PBE+U run on MgMn3Cr4O12 [Im-3] finished: formation energy = -2.2 eV per atom
MS2 run on Ba5Si3 [I4/mcm] (remark: doubtful: it includes the strain energy of another functional's geometry) finished: formation energy = -0.3 eV per atom [experiment: Ba5Si3 (P4/ncc): formation enthalpy = -339.2 kJ/mol (powder, Knudsen effusion vapour pressures)]
r2SCAN+rVV10 run on SnWTe4 [P-6m2] (remark: doubtful: it includes the strain energy of another functional's geometry) finished: formation energy = 0.0 eV per atom
DFT (PBEsol) run on Pb3BiSb5Te12, atomically thin sheet finished: formation energy = -0.2 eV per atom
DFT-LDA run on LiNa3O2 [R-3m] finished: formation energy = -1.4 eV per atom
PBE+D3(BJ) run on NbSeTe [P3m1] finished: formation energy = -0.6 eV per atom
DFT (PBE) run on Hg3Zn3P4 [P-43m] finished: formation energy = 0.2 eV per atom
PBEsol+D3 run on Cu2PBr [P3m1] (remark: doubtful: it includes the strain energy of another functional's geometry) finished: formation energy = -0.1 eV per atom
DFT (PBE) run on ilmenite-type ZnSnO3 finished: formation energy = -1.5 eV per atom
DFT (PBEsol) run on NbTaCSi [R3m] finished: formation energy = -0.5 eV per atom
DFT-LDA run on TaMoO4 [P-42_1m] (remark: doubtful: it includes the strain energy of another functional's geometry) finished: formation energy = -2.7 eV per atom
DFT (PBEsol) run on B2 CoFe [Pm-3m] finished: formation energy = 0.0 eV per atom
DFT (PBEsol) run on ordered Ge0.8Sn0.2Se [I4/mmm] finished: formation energy = -0.3 eV per atom
optB88-vdW run on InSc5N5Sb [P3m1] finished: formation energy = -1.6 eV per atom
DFT (PBEsol) run on ordered Mg0.5Zn0.5S [P4/mmm] finished: formation energy = -1.0 eV per atom
PET-OMat-S (machine-learned potential) run on 2H-SiC [P6_3mc] finished: formation energy = -0.3 eV per atom [experiment: SiC (cubic, F-43m): formation enthalpy = -66.9 kJ/mol, or -0.347 eV/atom (298 K)]
WC run on GeSi5 [I-4m2] finished: formation energy = 0.0 eV per atom
PET-OMat-S (machine-learned potential) run on EuTe [Fm-3m] finished: formation energy = -1.7 eV per atom [experiment: formation enthalpy = -389.9 kJ/mol]
DFT (PBEsol) run on ScPb2SbO6 [P4/mmm] finished: formation energy = -1.9 eV per atom
DFT (PBEsol) run on ZrNbN2 [P3m1] finished: formation energy = -1.6 eV per atom
DFT (PBEsol) run on Cs2BiPb3 [R-3m] finished: formation energy = -0.2 eV per atom
DFT (PBE) run on NbV2MoO6 [R3] (remark: doubtful: it includes the strain energy of another functional's geometry) finished: formation energy = -2.1 eV per atom
DFT-LDA run on Ga5SbSe2Te7 [P3m1] (remark: doubtful: it includes the strain energy of another functional's geometry) finished: formation energy = -0.2 eV per atom
vdW-DF-cx run on CrPtS4 [P2/m] (remark: doubtful: it includes the strain energy of another functional's geometry) finished: formation energy = -0.6 eV per atom
r2SCAN+D3(BJ) run on Re3NbS5Se3 [P3m1] finished: formation energy = -0.5 eV per atom
DFT (r2SCAN) run on Mo5Ge3 [I4/mcm] (remark: doubtful: it includes the strain energy of another functional's geometry) finished: formation energy = -0.1 eV per atom
optB88-vdW run on WMo3Se2Te6 [P3m1] (remark: doubtful: it includes the strain energy of another functional's geometry) finished: formation energy = -0.3 eV per atom
DFT (r2SCAN) run on Cs2PdI6 [I4/mmm] finished: formation energy = -1.1 eV per atom
rev-vdW-DF2 run on β′-MoO3 finished: formation energy = -2.1 eV per atom [experiment: MoO3 (orthorhombic MoO3 type, Pnma): formation enthalpy = -180.3 kcal/mol (298 K)]
DFT (PBEsol) run on GeSn2SSe2 [P3m1] finished: formation energy = -0.4 eV per atom
DFT (r2SCAN) run on PtZnO2 [P4/nmm] (remark: doubtful: it includes the strain energy of another functional's geometry) finished: formation energy = -0.7 eV per atom
PET-OMat-S (machine-learned potential) run on ordered Hf0.5Zr0.5Pt2 [F-43m] finished: formation energy = -0.8 eV per atom